Simulation summary

Hg4S2SeTe in Amm2 was studied in PBEsol (remark: without LO-TO splitting), where its highest zone-center phonon equals 249 cm⁻¹.
Within PBEsol, Au9InSb2 in P-3m1, No. 164 (remark: without LO-TO splitting) is found to have a highest zone-center phonon of 144 cm⁻¹.
CaZn3In in I4mm, No. 107 was studied in SevenNet-l3i5 (machine-learned potential) (remark: without LO-TO splitting), where its highest zone-center phonon equals 172 cm⁻¹.
Within PBEsol, CdIn2SnO6 in R3 (+1.5% uniaxial strain along [1-100]) (remark: without LO-TO splitting) is found to have a highest zone-center phonon of 593 cm⁻¹.
Mg6Hf2ZrIn3 in C2/m, No. 12 (at 6 GPa) was studied in MACE-MPA-0 (machine-learned potential) (remark: without LO-TO splitting), where its highest zone-center phonon equals 274 cm⁻¹.
Li2CdBr4 in P-42m was studied in PBEsol+U+D3(BJ)-ATM (remark: without LO-TO splitting), where its highest zone-center phonon equals 363 cm⁻¹.
Ga4As2BiP in I-4, No. 82 (+1.6% biaxial strain in the (110) plane, other dimensions held) was studied in GFN1-xTB (tight binding) (remark: without LO-TO splitting), where its highest zone-center phonon equals 246 cm⁻¹.
Mn2FeSn in P4/mmm, No. 123 was studied in PBEsol (remark: without LO-TO splitting), where its highest zone-center phonon equals 291 cm⁻¹.
Ir4Bi4TeSe3 in R3 was studied in r2SCAN (remark: without LO-TO splitting), where its highest zone-center phonon equals 208 cm⁻¹.
Within PET-OMat-S (machine-learned potential), Pt2Al3 in I4/mmm, No. 139 (on the lattice of Co2Al3) (remark: without LO-TO splitting) is found to have a highest zone-center phonon of 446 cm⁻¹.
ordered In0.75Ga0.25Sb in Pmm2, No. 25 was studied in PBEsol (remark: without LO-TO splitting), where its highest zone-center phonon equals 200 cm⁻¹.
Within PET-MAD-S 1.6 (machine-learned potential), In3As2Sb in Pmn21 (remark: without LO-TO splitting) is found to have a highest zone-center phonon of 220 cm⁻¹.
Within PBEsol, Lu2NO in R-3m (remark: without LO-TO splitting) is found to have a highest zone-center phonon of 496 cm⁻¹.
V2CuSi in P4/mmm, No. 123 was studied in HISS (remark: without LO-TO splitting), where its highest zone-center phonon equals 363 cm⁻¹.
Within MACE-MPA-0 (machine-learned potential), TaNb2Mn in Immm (on the lattice of HfNb2Mn) (remark: without LO-TO splitting) is found to have a highest zone-center phonon of 241 cm⁻¹.
Within LDA, B1 zinc selenide (+2% biaxial strain in the (001) plane) (remark: without LO-TO splitting) is found to have a highest zone-center phonon of 128 cm⁻¹. When unstrained ZnSe (zinc blende, F-43m) is measured, the highest zone-centre phonon is 205 cm⁻¹ (powder, 300 K, Raman scattering).
Within SOGGA, TiPt2In in P4/mmm (on the lattice of ScPt2In) (remark: without LO-TO splitting) is found to have a highest zone-center phonon of 259 cm⁻¹.
Ag2SiSe3 in P21/c (-3.6% uniaxial strain along [010], other dimensions held) was studied in PET-OMat-S (machine-learned potential) (remark: without LO-TO splitting), where its highest zone-center phonon equals 447 cm⁻¹.
LaBrI2 in Cmcm, No. 63 (-3% biaxial strain in the (010) plane) was studied in r²SCAN+D3(BJ) (remark: without LO-TO splitting), where its highest zone-center phonon equals 172 cm⁻¹.
BeCd2S3 in I-4m2 was studied in r2SCAN (remark: without LO-TO splitting), where its highest zone-center phonon equals 521 cm⁻¹.
Within HSE06+D3, AgNCO in P21/m, No. 11 (-1.5% uniaxial strain along [100]) (remark: without LO-TO splitting) is found to have a highest zone-center phonon of 2307 cm⁻¹. In experiments on unstrained AgNCO (P21/m), the highest zone-centre phonon is 2152 cm⁻¹ (powder, FT-IR absorption).
Within HSE03, ScGa2 in P6/mmm, No. 191 (remark: without LO-TO splitting) is found to have a highest zone-center phonon of 233 cm⁻¹.
Within HSE06, Au2SnSb in R-3m (remark: without LO-TO splitting) is found to have a highest zone-center phonon of 116 cm⁻¹.
Within PET-OMat-S (machine-learned potential), HfNbC2 in R3m, No. 160 (on the lattice of TiNbC2) (remark: without LO-TO splitting) is found to have a highest zone-center phonon of 748 cm⁻¹.